* SnC (R-3m): PET-OMat-S (machine-learned potential) (remark: without LO-TO splitting) maximum zone-center phonon frequency (no LO-TO splitting) 805 cm^-1
* w-BN (No. 186), uniaxial [11-20] strain of -0.8%: DFT-PBE (remark: without LO-TO splitting) maximum zone-center phonon frequency (no LO-TO splitting) 1115 cm^-1 [experimental value: unstrained BN (hexagonal, P63/mmc): highest zone-centre phonon = 1370 cm⁻¹ (Lorentz oscillator parameters from literature infrared data)]
* S1 Se1 W1 (No. 160), under 2 GPa pressure: PBE+D3(BJ) (remark: without LO-TO splitting) maximum zone-center phonon frequency (no LO-TO splitting) 419 cm^-1 [experimental value: S1 Se1 W1 (Janus 2H-type monolayer, P3m1): highest zone-centre phonon = 420 cm⁻¹ (monolayer, 298 K, Raman)]
* rocksalt ScN, -1% biaxial strain parallel to (001): DFT-PBE (remark: without LO-TO splitting) maximum zone-center phonon frequency (no LO-TO splitting) 319 cm^-1 [experimental value: ScN (Fm-3m): highest zone-centre phonon = 340.7 cm⁻¹ (film, spectroscopic ellipsometry)]